crystal & space group & system & functional & remark & result & experiment \\
\hline
In2AlP2As & P3m1 & (11-20) surface, 4.2 Å film & PET-MAD-S 1.6 (machine-learned potential) & - & E$_{surf}$ 0.6 J/m2 & - \\
Ge$_{2}$Sb$_{2}$Se$_{2}$Te$_{3}$ & Cm, #8 & - & DFT (PBE) & - & atomic volume 31 Å^3/atom & - \\
GaInNAs & R3m, #160 & neutral arsenic-on-gallium antisite defect, 28 atoms per supercell & DFT (PBEsol) & - & mean radial shift ⟨Δr⟩ of the defect's first neighbours (negative if inward) 0.009 Å; maximum change in position of a host atom 0.066 Å & - \\
HgZn$_{2}$Cd$_{9}$S$_{12}$ & Cm, #8 & - & PET-OMat-S (machine-learned potential) & - & atomic volume 25 Å^3/atom & - \\
GeBi$_{2}$Te$_{4}$ & R-3m, #166 & 2D sheet, 2-layer slab & rev-vdW-DF2 & - & ⟨d$_{NN}$⟩ 3.044 Å; distance between the outermost atomic planes 24.94 Å; average layer-to-layer distance 13.89 Å & - \\
InAlNSb & R3m & (11-20) surface, 5.9 Å film & DFT (PBE) & - & E$_{surf}$ 0.4 J/m2 & - \\
monoclinic GaInO$_{3}$ (100) surface & C2/m, #12 & film thickness 19.1 Å & DFT (PBEsol) & - & calculated band gap E$_{g}$ 1.7 eV & bulk GaInO3 (β-Ga2O3 type, C2/m): band gap = 3.3 eV (approximate) \\
Ti & Cmcm, #63 & - & DFT (PBEsol) & - & calculated band gap E$_{g}$ 0.0 eV & Ti (P63/mmc): band gap = 0 eV (a metal, no gap) \\
ThCr2Si2-type Pd$_{2}$BaAs$_{2}$ & - & yttrium substitutional on barium, site fraction 1/5 & DFT (PBEsol) & - & substitutional energy -0.2 eV & - \\
Mn$_{3}$P$_{2}$ & C2/m, #12 & - & r²SCAN+rVV10 & - & near-Fermi-level density of states (DOS, window half-width ≈ 0.4 eV) 0.615 states/eV per atom; electron spin polarization in an energy window around E$_{F}$ -0.82 %; largest local spin magnetic moment μ$_{spin}$ 3.108 μ_B & - \\
RhPtO4 & P3m1 & - & DFT (r2SCAN) & doubtful & near-Fermi-level density of states (DOS, window half-width ≈ 0.4 eV) 0.443 states/eV per atom & - \\
AlNaSi & P4/nmm, #129 & germanium substitutional on silicon, site fraction 1/8 & revTPSS & - & near-Fermi-level density of states (DOS, window half-width ≈ 0.4 eV) 0.144 states/eV per atom & - \\
Ge$_{2}$STe (010) surface & Cm, #8 & film thickness 12.1 Å & revPBE & - & conduction band minimum below the vacuum level 3.8 eV & - \\
AlNiCuAg & F-43m, #216 & neutral copper vacancy, 32 atoms per supercell & DFT (PBE) & - & mean radial shift ⟨Δr⟩ of the defect's first neighbours (negative if inward) -0.124 Å; maximum change in position of a host atom 0.291 Å & - \\
B2TaNbO8 & I-4m2 & - & MACE-MPA-0 (machine-learned potential) & - & transverse elastic wave velocity in the polycrystal 4.595 km/s; Debye temperature from elastic wave velocities 727.4 K & - \\
Zn$_{3}$MgO$_{4}$ & Amm2, #38 & - & SevenNet-0 (machine-learned potential) & - & E$_{form}$ -1.7 eV/atom & - \\
GaIn$_{5}$As$_{3}$Sb$_{3}$ & Pm, #6 & - & PET-MAD-S 1.6 (machine-learned potential) & - & atomic volume 31 Å^3/atom & - \\
Al$_{2}$Hf$_{6}$CN (110) surface & C2/m, #12 & film thickness 6.3 Å & revPBE & doubtful: it includes the strain energy of another functional's geometry & E$_{surf}$ 2.3 J/m2 & - \\
HgCdS$_{2}$ & R3m, #160 & lithium substitutional on mercury, site fraction 1/7 & DFT (PBE) & - & length of lattice vector a 4.179 Å; unit-cell parameter c 20.54 Å; ⟨d$_{NN}$⟩ (dopant site, 4-fold coordination) 2.456 Å; ΔV/V (per-atom volumes) -2.067 % & - \\
NiCr2O4 & I41/amd & Sb substituting for Ni, 1 in 4 & DFT (PBEsol) & - & substitutional energy 1.1 eV & - \\
NbP & I4$_{1}$md, #109 & - & DFT (PBEsol) & - & length of lattice vector a 3.319 Å; unit-cell parameter c 11.28 Å; theoretical density 6.618 g cm⁻³; ⟨d$_{NN}$⟩ 2.518 Å; shortest nearest-neighbor distance 2.518 Å & a = 3.335, c = 11.379 Å (non-centrosymmetric tetragonal, 300 K, powder XRD), density = 6.5 g/cm³ (tetragonal, 298 K) \\
TaNbO5 & Pmn21 & (100) surface, 3.9 Å film & DFT (PBEsol) & doubtful: it includes the strain energy of another functional's geometry & E$_{surf}$ 0.7 J/m2 & - \\
AlNb$_{4}$C$_{3}$ & P6$_{3}$/mmc, #194 & hafnium substitutional on niobium (3-fold site), 12.5% Hf doping & DFT (PBE) & - & length of lattice vector a 3.156 Å; unit-cell parameter c 24.43 Å; ⟨d$_{NN}$⟩ (dopant site, 3-fold coordination) 2.227 Å; ΔV/V (per-atom volumes) 1.330 % & - \\
In$_{2}$SeS & Pmn2$_{1}$, #31 & - & PET-MAD-S 1.6+D3(BJ) (machine-learned potential) & - & bulk modulus 33 GPa & - \\